DFT results

Mg2Si2P3As (No. 5) / LDA / orientationally averaged effective hole mass (harmonic average): 0.312 m_0
AlGaNP (No. 1) / HSE06+D3(BJ) / mixing energy relative to Al2NP and Ga2NP in the R3m structure: -18.91 meV atom⁻¹
Zr3S2Se4 (No. 164) / r²SCAN (remark: doubtful: it includes the strain energy of another functional's geometry) / E_form: -1.65 eV/atom
V6GaSb (No. 200), in the unit cell of V6SnSb / r²SCAN / ⟨dNN⟩: 2.484 Å / mean distance between the gallium site and the 12 closest atoms: 2.736 Å
I (No. 13) / LDA (remark: without LO-TO splitting) / ω_max(Γ): 153 1/cm [expt.: I (Cmce): highest zone-centre phonon 189.7 cm⁻¹ (Raman spectroscopy)]
CaAgMgSi2 (No. 119) / HSE06 / elastic constant C33: 149.2 GPa / elastic constant C44: 54.59 GPa / polycrystalline Poisson's ratio ν (Hill average): 0.218 / isotropic aggregate VP: 5.825 km s⁻¹ / transverse wave speed cT in a polycrystalline solid: 3.499 km s⁻¹ / elastic-constant Debye temperature TD: 424.8 K
Ca2PtN2 (No. 139) / r²SCAN / E_form: -0.83 eV/atom
Y2Ni2Si (Immm) / LDA / computed band gap: 0.00 eV
HfTaF6 (Fm-3m) / LAK (remark: doubtful: a missing or small moment may come from starting with too little spin, or none) / N(E) within ~0.2 eV of EF: 1.134 states/eV per atom
GaAl5P6 (No. 25) / PET-OMAD-S (machine-learned potential) / bulk modulus B: 82 GPa
TiPdGe (F-43m) / PBEsol / orientationally averaged effective hole mass (harmonic average): 0.836 m_0 / isotropic shear modulus μ (Hill approximation): 55.17 GPa / polycrystalline Young's modulus (Hill): 147.5 GPa / elastic constant C11: 194.8 GPa / elastic constant C12: 128.4 GPa
PNSe (No. 145) / SevenNet-l3i5 (machine-learned potential) / lowest q = 0 optical phonon frequency ν_opt (minus sign if imaginary): 45.21 1/cm
NbW3 (No. 131) / HSEsol+SOC / N(E) within ~0.2 eV of EF: 0.476 states/eV per atom
YGaO2S (No. 99) / LDA / electron effective mass m*: 0.25 m_0
Ca2SnP2 (Cmc21) / PBEsol / electron effective mass m*: 2.74 m_0
VP2 (No. 12), uniaxially strained by -1.6% along [001] / HSE06 / computed band gap: 0.00 eV
Li2Ba2SbAs (No. 187) / PBEsol / orientationally averaged effective hole mass (harmonic average): 0.192 m_0 / isotropic shear modulus μ (Hill approximation): 26.34 GPa / polycrystalline Young's modulus (Hill): 63.38 GPa / elastic constant C11: 75.80 GPa / elastic constant C12: 16.45 GPa
Mo5W3 (No. 123) / r²SCAN+SOC / mean atomic volume: 15.7 A^3/atom
SiSSe (No. 14) / SCAN (remark: doubtful: it includes the strain energy of another functional's geometry) / E_form: -0.63 eV/atom
HfTiSe3S (No. 5) / rVV10 / bulk modulus B: 36 GPa
ScAuF4 (No. 123) / r²SCAN / lowest q = 0 optical phonon frequency ν_opt (minus sign if imaginary): 35.64 1/cm / average ε∞: 3.352 / orientationally averaged refractive index in the long-wavelength limit: 1.831
Ba2Ca2Zn2BiAs3 (No. 8) / r²SCAN / average nearest-neighbor distance around Bi (CN = 2): 2.893 Å / average nearest-neighbor distance around As (CN = 2): 2.618 Å
1T-HfS2 (P-3m1) / PET-OMAD-S+D3(BJ) (machine-learned potential) / orientation-averaged phonon thermal conductivity at 300 K: 12.27 W/mK / in-plane (⊥ c) lattice thermal conductivity at 300 K: 16.48 W/mK / κL along the c axis at 300 K: 3.842 W/mK / direction-averaged lattice contribution to the thermal conductivity at 300 K with every element isotopically pure: 12.38 W/mK
Bi3SbO2Te4 (Cm), on the lattice of Bi3SbO2Se4 / PBEsol / computed lowest direct band-gap energy E_dir: 0.390 eV